PbBiSe₂F (P4/nmm) (cell parameters taken from BaBiSe₂F) was studied in r2SCAN, where its photon energy at which the absorption coefficient reaches 10 μm⁻¹ equals 1.305 eV, its optical reflectivity at a wavelength of 589 nm equals 50.22 %, its optical constant n at 589 nm equals 3.503, its imaginary part of the refractive index at 589 nm equals 2.805, its optical constant n at 193 nm equals 1.136 and its imaginary part of the refractive index at 193 nm equals 1.638.

Within MACE-MPA-0+D3(BJ) (machine-learned potential), In₃GaSe₃S (Cm) (biaxially strained by +1% in the (100) plane) is found to have a cell volume per atom of 28.5 Å³ per atom.

Within r2SCANh, NaLi₃Au₄Br₈ (R-3m) (biaxially strained by +2.4% in the (0001) plane) is found to have a calculated Eg of 3.95 eV.

ScAsSb (P4/nmm) was studied in SevenNet-0 (machine-learned potential) (remark: without LO-TO splitting), where its highest-frequency Γ mode without LO–TO splitting equals 139 1/cm.

YRu₃Ni₂ (P6/mmm) (cell parameters taken from YFe₃Ni₂) was studied in r2SCAN, where its total magnetic moment per atom equals 0.00 Bohr magnetons per atom.

HfZrTi6N8 (Fmmm) (+4.5% shear strain between [100] and [010]) was studied in r2SCAN, where its calculated Eg equals 0.00 eV.

Mg₂Pt₄B (Cmmm) (pressurized to 12 GPa) was studied in PBEsol, where its electronic DOS in a window of about ±0.2 eV centered on the Fermi energy equals 0.285 states/eV per atom.

HfPtS3Te (P3m1) (on the lattice of TiPtS3Te) was studied in HSEsol, where its calculated smallest direct gap equals 1.437 eV.

Within PBEsol, HfZrTiN3 (P21/m) is found to have an electronic DOS in a window of about ±0.4 eV centered on the Fermi energy of 0.343 states/eV per atom and a relative energy vs. P2/m ordering of -3.815 meV atom⁻¹.

SrNb2O6 (P-31m) (-2.4% biaxial strain in the (0001) plane) was studied in r2SCAN, where its CBM effective mass equals 1.45 m0.

Ta2Co3NiSi6 (R3m) (at 3 GPa) was studied in r2SCAN, where its cell volume per atom equals 13.6 Å³ per atom.

SrPtGa (P2₁3) was studied in r2SCAN, where its cell volume per atom equals 25.1 Å³ per atom.

Within HSE06, InGaAl8As4Sb6 (Pm) is found to have a photon energy at which the absorption coefficient reaches 10 μm⁻¹ of 2.593 eV, an optical reflectivity at a wavelength of 589 nm of 32.07 %, an optical constant n at 589 nm of 3.606, an imaginary part of the refractive index at 589 nm of 0.128, an optical constant n at 193 nm of 1.141 and an imaginary part of the refractive index at 193 nm of 2.581.

Within PBEsol, Ag4IrNiAl6 (P4mm) is found to have an electronic DOS in a window of about ±0.4 eV centered on the Fermi energy of 0.324 states/eV per atom.

Nb₈Ga (I4/mmm) was studied in WC (remark: doubtful: it includes the strain energy of another functional's geometry), where its ΔEf equals -0.07 eV atom⁻¹.

Within r2SCAN, ZrGaNi₆ (P4/mmm) is found to have a C33 of 262.6 GPa, a C44 of 114.9 GPa, a Poisson's ratio (Hill) of 0.329, a polycrystalline longitudinal sound velocity of 5.739 km s⁻¹, a polycrystalline transverse sound velocity of 2.899 km s⁻¹ and a ΘD (elastic) of 423.4 K.

Within evGW0@r2SCAN, HfSi3C4 (Amm2) (Imm2 order with 42% unlike pairs) is found to have a photon energy at which the absorption coefficient reaches 10 μm⁻¹ of 3.246 eV, an optical reflectivity at a wavelength of 589 nm of 26.88 %, an optical constant n at 589 nm of 3.153, an imaginary part of the refractive index at 589 nm of 0.001, an optical constant n at 193 nm of 2.757 and an imaginary part of the refractive index at 193 nm of 1.929.

PtPd₂Cu (P4/mmm) was studied in HSE06, where its cell volume per atom equals 14.3 Å³ per atom.

Ge3P4 (P-43m) was studied in r2SCAN, where its unit-cell parameter a equals 5.222 Å, its ρ_calc equals 3.986 g/cc and its average nearest-neighbour interatomic distance equals 2.354 Å.

Ba2CoB2O6 (R-3m) (+2.4% biaxial strain in the (0001) plane) was studied in r2SCAN, where its total magnetic moment per atom equals 0.27 Bohr magnetons per atom.

Within PBEsol, monoclinic HfO₂ (P2₁/c) is found to have a calculated smallest direct gap of 4.039 eV. When it is measured, the smallest direct gap is 5.61 eV (monoclinic, powder, 300 K, diffuse reflectance).

Within MACE-MPA-0 (machine-learned potential), ZrRuCoAl (F-43m) is found to have a bulk modulus of 182 GPa.

Ag2AlGaSe4 (I-4) was studied in PBEsol, where its polycrystalline transverse sound velocity equals 1.849 km s⁻¹ and its ΘD (elastic) equals 214.4 K.

Within r2SCAN+rVV10, Cr₆NiPt (Pm-3) is found to have a cell volume per atom of 11.8 Å³ per atom.